We ran PBEsol on Ga2Zn2MgO6 (No. 160) and found that its Debye temperature from elastic wave velocities is 457.0 K. We ran HSE06 on cubic Cs2NaAlF6 (Fm-3m) and found that its lowest zone-center optical phonon frequency (negative if imaginary) is 81.62 cm-1. We ran HSE12 on PdTe (No. 63) and found that its cell volume per atom is 21.3 Å³ per atom. In the lab, PdTe (P63/mmc) shows a volume of 21.17 Å³/atom (diffraction). When HgBe2SSe2 (No. 36) is calculated with PBEsol, the static dielectric constant is 11.3.